Computed values

According to PBEsol, chalcopyrite ZnSiP2 (space group I-42d) (+1.6% uniaxial strain along [100]) (remark: without LO-TO splitting) has an ω_max(Γ) of 480 cm⁻¹. Measurements on unstrained ZnSiP2 (I-42d) find a highest zone-centre phonon of 494 cm⁻¹ (optical phonon spectroscopy).
At the r2SCAN level, Ta3CuAl2 (space group #10) shows a mean distance d_avg of the 12 nearest atoms from the Ta site of 2.826 Å.
At the HSE06 level, WMoIrCo (space group #47) (+1.2% biaxial strain in the (001) plane) shows a calculated band gap of 0.00 eV.
According to LDA, NaLi2Sb (space group #225) has a volume of 18.3 Å3/atom.
At the PBEsol level, MnCo2Sn (space group #225) (+3% biaxial strain in the (001) plane) shows a total magnetic moment per atom of 1.26 μB/atom. Experimentally, unstrained MnCo2Sn (Fm-3m) has a saturation moment per atom of 1.27 μB.
At the PET-OMAD-S (machine-learned potential) level, In3GaP3Bi (space group #25) shows a K0 of 56 GPa.
At the HSE06 level, Cs3KI4 (space group Cmmm) shows a K0 of 9 GPa.
At the HISS level, LaScNi2Sn2 (space group P-3m1) shows a calculated band gap of 0.00 eV.
At the revPBE0 level, SiP (silicon monophosphide) (space group #166) (at 1.5 GPa) shows a calculated band gap of 1.40 eV. Experimentally, SiP (Cmc21) at ambient pressure has a band gap of 1.71 eV.
At the MS-PBEl level, Mg2CdZn2O5 (space group #119) shows a volume of 13.0 Å3/atom.
At the Stillinger-Weber (force field) level, ordered Cd0.25Hg0.75Te (space group #38) shows a volume of 33.8 Å3/atom.
At the r2SCAN level, LiZrRuP (space group #216) shows a formation energy per atom of -0.71 eV/atom.